According to HSE06, Ti₂FeNi₉ (P4/mmm) has a volume of 11.3 Å³ per atom.

According to r2SCAN+rVV10, D0a NbNi₃ has a formation energy of -0.29 eV per atom. Measurements on it find a formation enthalpy of -127.2 kJ/mol (powder, calorimetry).

According to r2SCAN, Al₇N₂P₅ (I4̄m2) has an electron effective mass of 0.30 electron masses.

At the HSE06 level, CuC₂N₃ (Pnma) shows a calculated band gap of 4.14 eV.

At the r2SCAN level, Ti₃MoGe₂ (P3̄m1) shows a formation energy of -0.53 eV per atom.

At the r2SCAN level, Ca2ZnWO6 (I4/m) shows a median energy of the optical transitions of 7.726 eV.

At the MS-B86bl level, TiFe₄In (F4̄3m) (remark: doubtful) shows a formation energy of -0.16 eV per atom.

At the PET-OMat-S (machine-learned potential) level, VSiC₂ (R3m) shows a volume of 11.1 Å³ per atom.

At the HSE06+D3(BJ) level, TiTa₂VS₈ (P2/m) shows a magnetic moment of 0.16 μB per atom.

At the r2SCAN+D3(BJ) level, C₈H₇BrO₂ (P1̄) (ε_biax = +1% in the (001) plane) shows a volume of 10.5 Å³ per atom. Experiment gives unstrained C8H7BrO2 (P-1) a volume of 10.70 Å³/atom (173 K, diffraction).

At the HSEsol level, CuAl2-type AgIn₂ (+1.5% uniaxial strain parallel to [110]) shows a volume of 21.6 Å³ per atom. Measurements on unstrained AgIn2 (I4/mcm) find a volume of 22.17 Å³/atom (diffraction).

At the HSE06+D3 level, C₁₂H₁₀Cl₂HgN₂O₄ (P1̄) (ε_biax = -1.5% in the (001) plane) shows a longest distance from Hg to its first shell of neighbours of 2.922 Å.

At the LDA level, beta1-Cu₃Al (Fm3̄m) (+0.5% uniaxial strain parallel to [111]) shows a calculated band gap of 0.00 eV.

At the PBEsol level, FeRu₄CoAl₆ (Amm2) (remark: not the ground state) shows a volume of 12.7 Å³ per atom.

According to HSE06, Zn5HgTe6 (P1) has an onset of strong absorption (10 per μm) of 2.171 eV, a reflectance at 589 nm of 38.19 %, a refractive index at 589 nm of 4.203, an extinction coefficient at 589 nm of 0.354, a refractive index at 193 nm of 1.433 and an extinction coefficient at 193 nm of 2.342.

At the LAK level, RuCu₂ (P3̄m1) shows a formation energy of 0.19 eV per atom.

At the r2SCAN level, TiCoNiCu (Pmmm) shows a density of states within about 0.2 eV of the Fermi level of 0.224 states/eV per atom, a mean Fermi velocity of 3.145 10⁵ m/s, a shear modulus (Hill average) of 98.63 GPa, a Young's modulus (Hill average) of 254.5 GPa, a Poisson's ratio (Hill average) of 0.290 and a longitudinal speed of sound in a polycrystal of 6.382 km/s.

At the PBEsol level, SrCrF₄ (I4/mcm) (ferromagnetic) shows a largest spin moment on one atom of 2.959 μB.

According to PBEsol+DMFT, MoSi₃C₄ (Pmm2) (ordered Pm structure) has a largest lasting moment of a d shell in the paramagnet of 0.397 μB, a largest instantaneous moment of a d shell of 1.800 μB and a mass enhancement of the quasiparticles of 1.310.

According to PBEsol, Sc4NiPt3Cu4Sn4 (P-43m) (+2% biaxial strain in the (001) plane) has a volume of 16.4 Å³ per atom.

According to PBEsol, Ni₃Cu₂Zn₃ (Immm) (ε_biax = -1.5% in the (001) plane) has a density of states within about 0.2 eV of the Fermi level of 0.359 states/eV per atom, an energy relative to the unstrained cell of 6.079 meV/atom and a mean in-plane stress, positive in tension of -5.699 GPa.

According to LMBJ, BaMg₂P₂ (I4/mmm) has an electron effective mass of 0.35 electron masses.

According to SevenNet-l3i5 (machine-learned potential), AuInSn₄ (I4̄m2) has a formation energy of 0.01 eV per atom.

At the PBEsol level, RuRh₄Ni (Amm2) shows a density of states within about 0.2 eV of the Fermi level of 1.532 states/eV per atom, a spin polarisation near the Fermi level of -2.26 % and a largest spin moment on one atom of 0.194 μB.

According to r2SCAN, PdCo₂Pt₅Ni₂ (P2/m) has a magnetic moment of 0.80 μB per atom.

At the BLYP level, TiTaNiCu₂ (P4/nmm) (-3.6% (110) biaxial strain, out-of-plane dimension fixed) shows a density of states within about 0.2 eV of the Fermi level of 0.612 states/eV per atom, an energy relative to the unstrained cell of 47.59 meV/atom and a mean in-plane stress, positive in tension of -16.33 GPa.

According to PET-OMat-S (machine-learned potential), Cr₃MnO₈ (Cm) has a bulk modulus of 131 GPa.

According to PET-OMat-S (machine-learned potential), delta-Ni₂Si (+1% uniaxial strain parallel to [010]) has a volume of 11.0 Å³ per atom. Experimentally, unstrained Ni2Si (Pnma) has a volume of 10.92 Å³/atom (diffraction).

At the mBEEF level, Mg7Se6Te (R3m) shows a calculated smallest direct gap of 2.519 eV.

At the PET-OMAD-S (machine-learned potential) level, Nb7Co6 (R-3m) (at 16 GPa) shows a volume of 12.9 Å³ per atom.

According to r2SCAN+rVV10, Ga₃B₃N₄P₂ (P3m1) has a lattice constant a of 2.922 Å, a lattice constant c of 17.94 Å, a density of 4.500 g/cm³ and a mean distance to the nearest neighbour of 1.743 Å.

At the r2SCAN+rVV10 level, Sn3Cd2S5 (R3m) shows a formation energy of -0.57 eV per atom.